Compound, Symmetry, Functional, Remark, Average volume per atom [Å3/atom], expt.
Sc3Cu, No. 62, DFT (r2SCAN), -, 21, -
ordered Zr0.5Ti0.5Ge2, No. 22, vdW-DF3-opt1, -, 17, -
Ti4Nb3, No. 139, DFT-PBEsol, -, 17, -
ordered Ga0.5Al0.5P0.25Sb0.75, No. 25, HSEsol, -, 26, -
HfMoSi4, No. 123, DFT (r2SCAN), -, 15, -
LaSbP2, Cm, DFT (r2SCAN), -, 25, -
SrMgSe2, R-3m, hybrid DFT (HSE06), -, 25, -
ordered CdS0.2Se0.8, No. 82, hybrid DFT (HSE06), -, 28, -
Ba2SrGaO, No. 123, DFT (r2SCAN), -, 30, -
CuIn2AsS2, No. 119, MACE-MPA-0+D3(BJ) (machine-learned potential), -, 24, -
Ga4AlBN4BiSb, No. 8, DFT (r2SCAN), -, 15, -
LaScCu4, No. 191, DFT (r2SCAN), -, 18, -
Ag3AuS2, No. 72, PET-OMAD-S (machine-learned potential), doubtful: it relaxed to a cell whose proportions differ from the given one's by over 8%, 19, Ag3AuS2 (P4132): volume = 19.13 Å³/atom (diffraction)
Cu2NbVO6, No. 146, DFT (r2SCAN), -, 11, -
dimagnesium tricarbide, No. 12, hybrid DFT (HSE06), -, 11, -
NbPd6Sb, P4/mmm, PET-MAD-S 1.6 (machine-learned potential), -, 16, -
TaNbN, No. 164, MACE-MPA-0 (machine-learned potential), -, 13, -
InGa3Al2N6, No. 5, DFT-PBEsol, -, 12, -
ordered W0.5Mo0.5STe, No. 6, rev-vdW-DF2, -, 21, -
Au8Sn, No. 139, PET-OMAD-S (machine-learned potential), -, 18, -
KVF2Cl2, No. 123, PET-OMat-S (machine-learned potential), -, 22, -
ordered Ba0.5Sr1.5Ca2Bi2S, No. 38, hybrid DFT (HSE06), -, 35, -
Zr4Se7S, R3m, DFT-PBEsol, -, 25, -
FeCo5Ni2, I4/mmm, MACE-MPA-0 (machine-learned potential), -, 11, -
LiYBr4, No. 10, r2SCAN+D3(BJ), -, 29, -
Ga4Al4As6BiSb, No. 6, PET-MAD-S 1.6 (machine-learned potential), -, 25, -
CsO, Cmce, PET-OMAD-S (machine-learned potential), -, 25, CsO (Immm): volume = 26.11 Å³/atom (diffraction)
WMo2Co2, No. 107, DFT-PBEsol, -, 13, -
WMo8, No. 139, DFT (r2SCAN), -, 16, -
manganese gallium oxide, No. 12, DFT-PBEsol, not the ground state, 11, -
Ir3Si2, No. 164, PET-OMat-S (machine-learned potential), -, 14, -
SrIr2In2, No. 69, DFT (r2SCAN), -, 23, -